DFT results

| Crystal | Space group | Case | Theory | Remark | Result | experimental value |
|---|---|---|---|---|---|---|
| tetragonal MgAl2 | I4/mmm | Al_Mg^{0}, 27-atom cell, Mg-rich | DFT (PBEsol) | doubtful: it includes the strain energy of another functional's geometry | defect formation energy -0.1 eV | - |
| cuprite (Cu2O) | - | (111) surface plane, 4.9 Å film | DFT (PBEsol) | - | ionization energy 5.2 eV | ionisation energy 5.78 eV ((111) face, 90 K, 6 eV laser photoemission) |
| trigonal HfTi2Si3C6 | P31m | - | DFT (PBE) | - | calculated widest gap near the Fermi level 1.110 eV; calculated gap between filled and empty levels 1.110 eV | - |
| hexagonal W3AlC2 | P63/mmc | In_Al, 25% In | WC | - | density of states within about 0.4 eV of the Fermi level 0.602 states/eV per atom | - |
| hexagonal LaCl3 | - | - | DFT (PBEsol) | doubtful: it includes the strain energy of another functional's geometry | energy of formation -2.5 eV/atom | formation enthalpy -1071 kJ/mol (hexagonal) |
| CoNi | R-3m | (11-20) surface, 7.3 Å film | DFT-LDA | - | net moment 1.2 μB/atom | - |
| ordered W0.8Mo0.2 | - | (100)-oriented film, about 13 Å thick ({211} on the underlying cubic axes), with Co for the outermost W | DFT (PBE) | - | work function 4.8 eV | - |
| BaPtZnGa | R3m | neutral Ga-on-Pt antisite, 32-atom cell, from the pure elements | PET-OMAD-S (machine-learned potential) | - | defect formation energy 1.1 eV | - |
| GaSe | - | isolated sheet | PBE+D3 | - | electron affinity 3.9 eV | - |
| CoP | Pnma | (100) surface, 10.0 Å film | DFT (PBEsol) | - | density of states within about 0.2 eV of the Fermi level 0.582 states/eV per atom | - |
| rhombohedral Ce2NAs | R-3m | (11-20) surface plane, 7.5 Å film | r2SCAN meta-GGA | - | work function 2.6 eV | - |
| beta-Ge3N4 | P63/m | neutral F interstitial, 28-atom cell | PBE+D3(BJ) | doubtful | net spin moment of the cell 0.439 μB; largest spin moment on one atom 0.085 μB | - |
| zinc-blende SiC | - | (110) surface plane, 9.3 Å film, hydrogen-capped | r2SCAN meta-GGA | - | ionization energy 5.3 eV | - |
| CaBaHf2O6 | Amm2 | - | DFT (PBEsol) | - | energy of formation -3.5 eV/atom | - |
| SnGeBi4Se8 | Cm | sheet, 2 layers | DFT-LDA | - | calculated band gap 0.0 eV | - |
| Nb2CoCuSn2 | P3m1 | (11-20) surface, 4.3 Å film | DFT (PBE) | - | work function 4.4 eV | - |
| tetragonal FePt2Hg | P4/mmm | V_Fe^{0}, 32-atom cell, from the pure elements | DFT (PBE) | - | defect formation energy 1.6 eV | - |
| monoclinic LaYTa2O8 | C2 | Y_Ta^{0} (site 2 of 2), 24-atom cell | DFT-LDA | - | net spin moment of the cell 2 μB; largest spin moment on one atom 0.386 μB | - |
| trigonal VMoN2 | P-3m1 | Vac_V^{0}, 36-atom cell, from the pure elements | PET-OMAD-S (machine-learned potential) | - | defect formation energy 2.9 eV | - |
| hexagonal ordered AgAl0.25In0.75 | P-6m2 | - | DFT (PBE) | doubtful | energy of mixing from AgAl and AgIn in the P-6m2 structure 22.31 meV/atom | - |
| trigonal Mg2CdZn3O6 | P3m1 | Cd_Mg^{0} (site 1 of 2), 36-atom cell | DFT (PBE) | - | mean outward shift of the defect site's first shell of neighbours 0.199 Å; largest shift of a host atom 0.252 Å | - |
| rhombohedral In2Ga2AlP5 | R3m | - | DFT (PBE) | - | calculated smallest direct gap 0.881 eV | - |
| trigonal ordered Mg0.5Zn0.5Se | P3m1 | - | AM05 | - | hole mass (harmonic mean over directions) 0.354 m_e | - |
| ordered GeTe0.5Se0.5 | - | isolated sheet | r2SCAN meta-GGA | doubtful: it includes the strain energy of another functional's geometry | energy of formation 0.0 eV/atom | - |